Simulation summary

[r2SCAN+D3(BJ)] Al3Se2S, 2D sheet: ionization energy = 6.1 eV
[HSE06@PBE] Cd2SnZnO4 (Pmm2), -1.5% uniaxial strain along [001], other dimensions held: calculated band gap = 1.4 eV
[LAK] delta′-niobium nitride (P6_3/mmc, #194): heat of formation = -1.3 eV/atom; vs observed: NbN (phase not stated): formation enthalpy = -59 kcal/mol (298 K)
[SevenNet-l3i5 (machine-learned potential)] tetragonal Ti4CrN5 (I4/m, #87): B0 = 254 GPa
[DFT (PBEsol)] gallium antimonide, (001)-plane biaxial strain: +1%: D_calc = 5.511 g/cm^3, average distance from each atom to its closest neighbor = 2.656 angstrom, shortest bond length from Sb to its first coordination sphere = 2.656 angstrom, longest Sb–X distance (X = first-shell neighbor) = 2.656 angstrom, strain component in the direction normal to (001) = -0.887 %; vs observed: unstrained GaSb (F-43m): density = 5.61 g/cm³ (300 K)
[vdW-DF-C09] Hf2Zr2C3N (R-3m): electronic DOS in a window of about ±0.2 eV centered on the Fermi energy = 0.148 states/eV per atom
[DFT (PBE)] rhombohedral AlIn2GaO6 (R3, #146), at the lattice parameters of ScIn2GaO6: calculated minimum direct energy gap = 1.450 eV
[DFT (PBEsol)] orthorhombic Nb2MoSi6 (C222, #21), (001)-plane biaxial strain: -0.75%: electronic DOS in a window of about ±0.2 eV centered on the Fermi energy = 0.356 states/eV per atom, elastic strain energy = 2.257 meV per atom, average in-plane stress (tensile positive) = -3.171 GPa
[MACE-MPA-0 (machine-learned potential)] CoPd (Cmmm), +2% uniaxial strain along [001]: average volume per atom = 13 A^3/atom
[DFT (PBEsol)] monoclinic In3Al3P2As4 (Cm, #8), (010)-plane biaxial strain: -0.8%: harmonic mean of the directional hole effective masses = 0.175 m0, elastic strain energy = 1.330 meV per atom, average in-plane stress (tensile positive) = -1.074 GPa
[LAK] trigonal Ca3SiSe (P3m1, #156): calculated band gap = 1.3 eV
[PET-MAD-S 1.6 (machine-learned potential)] monoclinic InGa3N2As2 (Pm, #6), (001)-plane biaxial strain: +2.25%: elastic strain energy = 10.34 meV per atom, average in-plane stress (tensile positive) = 4.070 GPa
[DFT (PBEsol)] Pb2SrIrO6 (Fm-3m), at 6 GPa: average volume per atom = 14 A^3/atom
[PBE+D3(BJ)] trigonal MoVS3Te (P3m1, #156), (0001)-plane biaxial strain: -1.2%: net spin moment = 0.1 μ_B/atom
[DFT (PBEsol)] rock-salt lead selenide: Hill-averaged shear modulus GH = 30.53 GPa, Hill Young's modulus EH = 77.12 GPa, second-order elastic constant C11 = 139.7 GPa, second-order elastic constant C12 = 11.45 GPa, second-order elastic constant C44 = 17.63 GPa, νH = 0.263; vs observed: shear modulus = 25.3 GPa (300 K, ultrasonic pulse-echo), Young's modulus = 65.2 GPa (300 K, from measured sound speeds, ultrasonic pulse-echo), C11 = 117.8 GPa (cubic, single crystal, 298 K), C12 = 19.3 GPa (rock salt, 298 K), C44 = 15.9 GPa (300 K), Poisson's ratio = 0.28
[rigid-ion Morse (force field)] tetragonal tin dioxide (P4_2/nmc, #137): average volume per atom = 12 A^3/atom; vs observed: SnO2 (P42/mnm): volume = 11.91 Å³/atom (diffraction)
[DFT (PBEsol)] tetragonal lanthanum copper oxyselenide (P4/nmm, #129), (001)-plane biaxial strain: -0.8%: strain component in the direction normal to (001) = 0.954 %
[DFT (PBEsol)] cubic Pb2TiSnO6 (Fm-3m, #225), +2% uniaxial deformation along [110]: average volume per atom = 13 A^3/atom
[PET-OMat-S+D3(BJ) (machine-learned potential)] trigonal WMoS2Se2 (P3m1, #156), -1% uniaxial deformation along [11-20]: average volume per atom = 19 A^3/atom
[DFT (PBE)] rhombohedral silver bismuth selenide: average volume per atom = 25 A^3/atom; vs observed: volume = 24.77 Å³/atom (diffraction)
[rigid-ion Morse (force field)] monoclinic ZrTi3O8 (C2/m, #12), at a pressure of 6 GPa: average volume per atom = 11 A^3/atom
[DFT (PBEsol)] Li3BiTe3 (R3c): second-order elastic constant C13 = 10.75 GPa, second-order elastic constant C33 = 29.07 GPa, second-order elastic constant C44 = 9.34 GPa
[EAM (force field)] TiWCoAl5 (P4/mmm): second-order elastic constant C44 = 46.74 GPa, νH = 0.366
[MS2] tetragonal Ti2NbW3Al10 (P4mm, #99), (110)-plane biaxial strain: +1.5%: calculated band gap = 0.0 eV
[DFT (PBEsol)] IrCu2 (P-3m1), -1.5% biaxial strain in the (0001) plane: electronic DOS in a window of about ±0.2 eV centered on the Fermi energy = 0.620 states/eV per atom, elastic strain energy = 10.53 meV per atom
[SevenNet-0 (machine-learned potential)] tetragonal HfZrNb2O8 (P-4m2, #115), (001)-plane biaxial strain: +1.5%: elastic strain energy = 6.545 meV per atom, average in-plane stress (tensile positive) = 6.107 GPa
[DFT (PBE)] trigonal RuZr2N3 (P-3m1, #164): electronic DOS in a window of about ±0.2 eV centered on the Fermi energy = 0.346 states/eV per atom
[DFT (PBE)] fcc lithium: average volume per atom = 20 A^3/atom; vs observed: volume = 21.35 Å³/atom (diffraction)
[DFT-LDA] monoclinic WMoTe4 (P2_1/m, #11), strained +4.5% in shear between [100] and [010]: electronic DOS in a window of about ±0.4 eV centered on the Fermi energy = 0.340 states/eV per atom
[rSCAN] cubic GeSiO4 (F-43m, #216): calculated minimum direct energy gap = 4.993 eV
[DFT (PBE)] rhombohedral zinc metastannate (R32, #155): harmonic mean of the directional hole effective masses = 1.753 m0, Hill-averaged shear modulus GH = 50.45 GPa, Hill Young's modulus EH = 136.2 GPa, second-order elastic constant C11 = 246.8 GPa, second-order elastic constant C13 = 93.99 GPa
[PBE+U] cubic cesium sodium gadolinium chloride (Fm-3m, #225): largest local magnetic moment (spin contribution) = 6.850 μ_B